DFT results

Compound, Space group, Functional, Result, experiment
WNb5, P2/m, r2SCAN, E_form -0.01 eV/atom, -
CsMgBr3 (caesium magnesium bromide), P63/mmc, r2SCAN, highest Γ-point phonon frequency without LO–TO splitting 328 cm-1; Raman shift of the most intense peak 157 cm-1; differential Raman cross-section per unit volume of the most intense peak above 50 cm⁻¹ 90.6 10⁻⁹ per cm and steradian; differential Raman cross-section per unit volume summed over all non-LO lines above 50 cm⁻¹ 140.2 10⁻⁹ per cm and steradian; strongest-peak-to-total Raman area ratio A_peak/A_total 65 %, -
ScFeGe, P-62m, r2SCAN, "current spin polarization 0.0 %; smallest principal plasma frequency 0.49 eV; highest Drude plasma frequency along any direction 0.76 eV; resistivity–mean free path product 165.1 10⁻¹⁶ Ω m²; resistivity × electron MFP, best axis 109.1 10⁻¹⁶ Ω m²; ρλ along the worst axis 222.1 10⁻¹⁶ Ω m²", -
AlInAs2, R3m, HSE06, calculated smallest direct gap 1.39 eV, -
montroydite (mercury monoxide), Pnma, r²SCAN+rVV10, total (electronic + ionic) dielectric constant 10.8, "static permittivity 9.4 (298 K, yellow form, at 100 kHz)"
GaTeCl, Pnnm, r²SCAN+rVV10, total (electronic + ionic) dielectric constant 8.8, -
TlRbCl, Cmcm, "r²SCAN+rVV10, from the optical spectrum", Drude plasma energy ħω_p 4.07 eV, -
AlPN2, Pmn21, r2SCAN, total magnetic moment per atom 0.00 μB per atom, -
MgAl2Se4, R-3m, HSE06, calculated energy gap 2.09 eV, -
Cs2TeSe2, Cmc21, r2SCAN, high-frequency relative permittivity 5.69, -
SnF2 (tin difluoride), Cmc21, "a learned potential, on a structure that the potential relaxed and DFT didn't", "MLIP-relaxed volume (no DFT relaxation) 18.50 Å³/atom; MLFF formation energy E_form of the MLFF-optimised structure without DFT re-optimisation -2.299 eV/atom; energy relative to competing phases from a machine-learning potential, on a geometry optimized with the potential but not with DFT 68 meV/atom", "SnF2 (P212121): volume 18.11 Å³/atom (diffraction); SnF2 (monoclinic, C2/c): formation enthalpy -649 kJ/mol"
Sr2CoSbO6, I4/mmm, r²SCAN+U, highest magnetic moment on any atom 2.98 μB; saturation magnetization 0.00 T; energy advantage of parallel spin alignment over the best alternative arrangement -67.8 meV per magnetic atom, -
MgLa2O4, I4/mmm, r2SCAN, V/N 13.6 Å³/atom, -
HoCuSnCl6, P3, r2SCAN, total (electronic + ionic) dielectric constant 11.9, -
WHgBa2O6, R-3, r2SCAN, total magnetic moment per atom 0.00 μB per atom, -
BaCu2Te2, Pnma, r2SCAN, E_form -0.86 eV/atom, -
BaMgF4 (barium magnesium tetrafluoride), Cmc21, "r²SCAN, of the electrons alone, at long wavelengths", index of refraction 1.492; Δn 0.028, "refractive index 1.467 (at 1060 nm, greatest principal value)"
Sn2Mo3Ti3, R32, r2SCAN, calculated energy gap 0.00 eV, -
NiCr2Se2S2, C2/m, r2SCAN, hole effective mass in the heaviest direction 2.64 mₑ; splitting between the top two valence bands at the VBM 0.56 eV; closest approach in energy of the next band to the lowest conduction band in the vicinity of the CBM 0.17 eV; minimum splitting between the top two valence bands near the VBM 0.34 eV, -
MgCrMoO4, Imma, r²SCAN+U, lowest Γ-point optical phonon frequency across both magnetic orders 147 cm-1; spin-induced phonon frequency shift at the Gamma point 108 cm-1, -
AuNa3, P63/mcm, "r²SCAN, for the best-conducting or the mean polarisation", lowest plasmon excitation energy (polarization-averaged or polarized along the best-conducting direction) 6.92 eV, -
Rb2P3, Fmmm, r2SCAN, density 2.72 g/cm^3; decomposition energy (negative if stable) -50 meV/atom; cohesive energy Ec 2.90 eV/atom, -
TiP, P63/mmc, "phonons alone in PBEsol, at 300 K", electronic mean free path ℓ at T = 300 K 10.3 nm, -
Li2ZnCl4 (lithium zinc chloride), I-42m, r2SCAN, optical dielectric constant calculated with r2SCAN 2.61, -
TiBeRb2O4, F-43m, r2SCAN, calculated energy gap 4.57 eV, -
Lu7Y2Pd6Cu, P4/mmm, r2SCAN, density 10.05 g/cm^3; decomposition energy (negative if stable) 36 meV/atom; cohesive energy Ec 4.89 eV/atom; DOS at the Fermi level 0.68 per eV per atom, -
Ti2Si2SbTe, P4mm, "phonons alone in PBEsol, at 300 K", electronic mean free path ℓ at T = 300 K 11.1 nm, -
ZnK2SiSe4, I-4, r²SCAN+rVV10, density 3.71 g/cm^3; decomposition energy (negative if stable) 26 meV/atom; cohesive energy Ec 3.42 eV/atom, -
Al2Zn3Te6, R3, derived from HSE06 and from r²SCAN's bands fitted to HSE06's (with spin-orbit coupling), calculated energy gap including spin-orbit interaction 2.24 eV, -
GeAsTe, P-3m1, vdW-DF3-opt2, density 5.98 g/cm^3; decomposition energy (negative if stable) 17 meV/atom; DOS at the Fermi level 0.06 per eV per atom, -
TlKTe3, C2/c, r²SCAN+rVV10, total magnetic moment per atom 0.00 μB per atom, -
SrRb2GeO4, P21/m, r2SCAN, E_form -2.20 eV/atom, -